Simulation summary

The Al_i^0 defect in rhombohedral MgInAlO4 [R3m, No. 160] (28-atom cell) was studied in GGA-PBEsol, where its maximum host-atom displacement equals 0.878 angstrom.
Within SevenNet-l3i5 (machine-learned potential), a neutral Cu-on-Al antisite (site 5 of 5) in CuAl7 [P2/m] (32-atom cell, Cu-rich) is found to have an E_form of -0.38 eV.
Within GGA-PBEsol, monoclinic CdMgZn2S3Se [Cm, No. 8] is found to have an enthalpy of formation of -0.86 eV/atom.
The (100) surface of rutile TiO2 [P42/mnm] (6.9 Å film) was studied in GGA-PBE, where its E_vac − E_CBM equals 5.59 eV. In experiments on TiO2 (rutile, P42/mnm), the electron affinity is 3.9 eV (approximate).
Within r²SCAN, a slab model of the (010) surface of Ca2SnGe (about 9 Å thick (on the ordered crystal's own axes), with Ba for the outermost Ca) is found to have a work function φ of 2.85 eV.
Within r²SCAN, ε-zirconium dihydride is found to have a length of lattice vector a of 3.522 angstrom and a c-axis lattice parameter of 4.430 angstrom. Experiment gives it a = 3.527, c = 4.46 Å (diffraction).
Within GGA-PBEsol, the V_Ge^0 defect in trigonal Si2CGe [P3m1, No. 156] (36-atom cell) is found to have an electronic density of states near the Fermi level (within about 0.4 eV) of 0.181 states/eV per atom.
The Sc_Y^0 defect (site 2 of 2) in rhombohedral Y2ScAlO6 [R3, No. 146] (40-atom cell) was studied in HSE, where its computed largest spacing between adjacent energy levels near the Fermi level equals 6.215 eV and its computed electronic gap between occupied and empty levels equals 6.215 eV.
Within PET-OMAD-S (machine-learned potential), hexagonal HfTaN2 [P-6m2, No. 187] is found to have a V/N of 10.9 Å³ per atom.
Within r2SCAN+rVV10, a trigonal SnCSi(11-20) slab [P3m1, No. 156] (3.6 Å film) is found to have a surface energy per unit area of 1.40 J m-2.
Within GGA-PBE, Ni2SiO4 [Fd-3m] is found to have an enthalpy of formation of -1.53 eV/atom. Experiment gives it a formation enthalpy of -1390 kJ/mol (powder, 298.15 K).
Within GGA-PBE, Ti substituting for V in VO [I4/mmm] (1 in 16) is found to have a length of lattice vector a of 3.038 angstrom, a c-axis lattice parameter of 4.260 angstrom, an average nearest-neighbor distance at the 6-coordinate dopant site of 2.180 angstrom and a relative change in volume per atom of 0.422 %.
The Sb_Te defect in cubic TiRuTe [F-43m, No. 216] (1 in 8) was studied in r²SCAN (remark: doubtful: the moment doesn't fit the electron count, so bands are partly filled on this k-mesh), where its total spin magnetic moment of the cell equals 0.700 Bohr magnetons and its largest on-site spin moment equals 0.141 Bohr magnetons.
tetragonal NaZnAs [P4/nmm, No. 129] was studied in GGA-PBEsol, where its V/N equals 19.9 Å³ per atom.
Within GGA-PBEsol, a tetragonal Nb3Au2(001) slab [I4/mmm, No. 139] (22.7 Å film) is found to have a ⟨d_NN⟩ of 2.819 angstrom, a slab thickness d between the centres of the outermost atoms of 21.15 angstrom and a minimum distance between any two atoms of 2.808 angstrom.
A two-dimensional crystal of hexagonal MoPI [P63mc, No. 186] (1 layer) was studied in MACE-MPA-0 (machine-learned potential) (remark: doubtful: it includes the strain energy of another functional's geometry), where its enthalpy of formation equals 0.06 eV/atom.
Within GGA-PBEsol, the (010) surface of GeSiO4 [P21/c] (8.6 Å film) is found to have a surface energy per unit area of 1.17 J m-2.
Within AM05, a tetragonal FeCoPd(100) slab [I4mm, No. 107] (4.2 Å film) is found to have an electronic density of states near the Fermi level (within about 0.2 eV) of 1.003 states/eV per atom, a spin polarisation near the Fermi level of -62.17 % and a largest on-site spin moment of 3.157 Bohr magnetons.
The (111) surface of cubic lead fluoride (PbF2) [Fm-3m, No. 225] (3.4 Å film) was studied in GGA-PBEsol, where its surface energy per unit area equals 0.34 J m-2.
Within r2SCAN+rVV10, cubic perovskite SrNbO3 [Pm-3m, No. 221] is found to have an electronic density of states near the Fermi level (within about 0.4 eV) of 0.241 states/eV per atom.
Within r²SCAN, the Ge_C defect (next to 6 Ta) in trigonal TiTa3Al2C2 [P3m1, No. 156] (1 in 8) is found to have a length of lattice vector a of 3.114 angstrom, a c-axis lattice parameter of 13.98 angstrom, an average nearest-neighbor distance at the 6-coordinate dopant site of 2.375 angstrom and a relative change in volume per atom of 3.602 %.
The (001) surface of monoclinic palladium diphosphide (PdP2) [C2/c, No. 15] (9.9 Å film) was studied in GGA-PBE (remark: doubtful: it includes the strain energy of another functional's geometry), where its surface energy per unit area equals 1.42 J m-2.
BaEuTi2O6 [I-42m] was studied in HSE, where its magnetic moment equals 0.70 μ_B/atom.
Ga substituting for Al in RuCuAl4 [I422] (1 in 16) was studied in optB88-vdW (remark: doubtful: it includes the strain energy of another functional's geometry), where its energy of substitution equals 0.32 eV.
Within GGA-PBEsol, hexagonal Ti3Ni3BSi2 [P-62m, No. 189] is found to have a density ρ of 5.956 g/cm3, a ⟨d_NN⟩ of 2.370 angstrom, a length of lattice vector a of 6.834 angstrom, a c-axis lattice parameter of 2.665 angstrom, a mean interatomic distance between titanium and its 2 nearest neighbouring atoms of 2.214 angstrom and a mean interatomic distance between nickel and its 2 nearest neighbouring atoms of 2.495 angstrom.
The (110) surface of Fe3Al [Fm-3m] (8.0 Å film) was studied in MACE-MPA-0 (machine-learned potential), where its surface energy per unit area equals 2.10 J m-2.
A two-dimensional crystal of trigonal hafnium ditelluride (HfTe2) [P-3m1, No. 164] (5 layers) was studied in r²SCAN, where its electronic density of states near the Fermi level (within about 0.2 eV) equals 0.215 states/eV per atom.
Within PBE+D3(BJ), the Sn_Bi defect (site 1 of 2) in monoclinic Bi2Sb2SeTe5 [Cm, No. 8] (1 in 6) is found to have an energy of substitution of 0.06 eV.
Within LDA, tetragonal BiInH6 [P4/mmm, No. 123] is found to have an electronic density of states near the Fermi level (within about 0.4 eV) of 0.110 states/eV per atom.
The Li_In^0 defect in rhombohedral Li3InGa [R3m, No. 160] (35-atom cell, from the pure elements) was studied in PET-OMAD-S (machine-learned potential), where its E_form equals 0.56 eV.
Within rev-vdW-DF2, the In_Cu defect (site 2 of 2) in monoclinic MgCuO2 [P21/m, No. 11] (1 in 8) (remark: doubtful: it includes the strain energy of another functional's geometry) is found to have an energy of substitution of -1.70 eV.
Within SevenNet-l3i5 (machine-learned potential), tetragonal Co2NiSi6 [I4/mmm, No. 139] is found to have a V/N of 12.9 Å³ per atom.